Simulation summary

formula  space group  system  method  result  expt.
tetragonal lead tungstate  -  -  HSE06  calculated band gap 4.52 eV  band gap 3.9 eV (scheelite)
intermetallic FeCoPd4Ni10  C2/m  -0.5% uniaxial deformation along [010]  HSE03  calculated band gap 0.00 eV  -
Nb (niobium)  Pm-3n  -  PBEsol  mass density 8.632 g/cc; ⟨d_NN⟩ 2.692 Å; length of lattice vector a 5.229 Å; d_avg (Nb site to first-shell neighbours) 3.013 Å  Nb (bc cubic, Im-3m): density 8.57 g/cm³ (293 K)
intermetallic WFe2Pt  I-4m2  -  PBEsol  second-order elastic constant C33 391.2 GPa; second-order elastic constant C44 159.6 GPa; VRH Poisson's ratio 0.302; longitudinal wave velocity of the polycrystalline aggregate 5.243 km s⁻¹; polycrystalline shear wave velocity 2.794 km s⁻¹; θ_D from elastic constants 396.2 K  -
RbAsH6  Pmmm  at 2.5 GPa  optB88-vdW  D(E) averaged from about 0.2 eV below to about 0.2 eV above E_F 0.086 states/eV per atom  -
AlGa5N3As3  P3m1  keeping the In5AlN3As3 lattice  PBEsol  D(E) averaged from about 0.4 eV below to about 0.4 eV above E_F 0.194 states/eV per atom  -
vysotskite (palladium sulfide)  P42/m  -1.2% uniaxial deformation along [100]  HSE06  cell volume per atom 17.1 Å³/atom  unstrained PdS (P42/m): volume 17.08 Å³/atom (diffraction)
Hf4Rh4Sb3As  P-43m  -  M06-SX  calculated E_g^dir 1.607 eV  -